Hf<sub>2</sub>O (No. 164)
functional: TPSS
electronic DOS in a window of about ±0.4 eV centered on the Fermi energy: 0.260 states/eV per atom

M'-YTaO<sub>4</sub> (No. 13)
functional: SCAN
remark: doubtful: it includes the strain energy of another functional's geometry
ΔE<sub>f</sub>: -3.6 eV per atom
expt.: formation enthalpy -2067 kJ/mol (M' monoclinic, powder, 298 K, oxide melt solution calorimetry with literature oxide enthalpies)

Ba<sub>8</sub>PbGeP<sub>2</sub> (No. 123), SL with (m, n) = (1, 1)
functional: r2SCAN+SOC
remark: doubtful: it includes the strain energy of another functional's geometry
ΔE<sub>f</sub>: -0.8 eV per atom

Cu4TiGeS6 (Cm)
functional: PET-MAD-S 1.6 (machine-learned potential)
modulus of rigidity (Hill average): 24.15 GPa
Hill-averaged Young's modulus: 65.76 GPa
max. Γ phonon freq. (computed cell): 416.7 cm-1
Poisson's ratio (Voigt–Reuss–Hill average): 0.361
v<sub>L</sub> (polycrystal): 5.109 km s⁻¹
transverse wave speed c<sub>T</sub> in a polycrystalline solid: 2.379 km s⁻¹

ordered Ba<sub>0.5</sub>Sr<sub>0.5</sub>Ga<sub>3</sub>Al (No. 31), SL with (m, n) = (2, 2)
functional: MACE-MPA-0 (machine-learned potential)
bulk modulus B<sub>0</sub>: 46 GPa

Co<sub>3</sub>Ga (No. 139)
functional: MS-PBEl
net magnetization: 1.1 μB/atom

W<sub>3</sub>Sn (No. 223)
functional: DFT (r2SCAN)
a: 5.117 angstrom
calculated density: 16.61 g/cm³
average nearest-neighbor distance: 2.634 angstrom
average distance between Sn and its 12 nearest neighbours: 2.861 angstrom

Ta<sub>3</sub>Te (No. 223)
functional: SCAN
remark: doubtful: it includes the strain energy of another functional's geometry
ΔE<sub>f</sub>: 0.0 eV per atom

chalcopyrite CdSiAs<sub>2</sub>
functional: hybrid DFT (HSE06)
calculated E<sub>gap</sub>: 1.5 eV
expt.: band gap 1.55 eV (chalcopyrite)

ordered SnMo<sub>0.5</sub>W<sub>0.5</sub>O<sub>4</sub> (No. 44), SL with (m, n) = (1, 1)
functional: BEEF-vdW
remark: doubtful: it includes the strain energy of another functional's geometry
ΔE<sub>f</sub>: -1.7 eV per atom

GeP, nanosheet, bilayer, parallel stacking, P over P
functional: rVV10
interlayer binding energy E<sub>b</sub> of the two sheets: 0.233 J m-2

ordered Ta<sub>0.5</sub>Nb<sub>1.5</sub>CoNi (No. 107), SL with (m, n) = (1, 1)
functional: HISS
electronic DOS in a window of about ±0.4 eV centered on the Fermi energy: 0.246 states/eV per atom

InSb<sub>2</sub>Se, nanosheet
functional: r2SCAN+D3(BJ)
remark: doubtful
workfunction: 5.5 eV

Fe<sub>3</sub>Co (No. 59)
functional: PET-OMat-S (machine-learned potential)
atomic volume: 11 A^3/atom

La<sub>2</sub>CuAuIn<sub>2</sub>Ga<sub>4</sub> (No. 25), SL with (m, n) = (1, 1)
functional: DFT (r2SCAN)
ΔE<sub>f</sub>: -0.6 eV per atom

rock-salt AgBr (Fm-3m)
functional: WC
atomic volume: 23 A^3/atom
expt.: volume 24.04 Å³/atom (diffraction)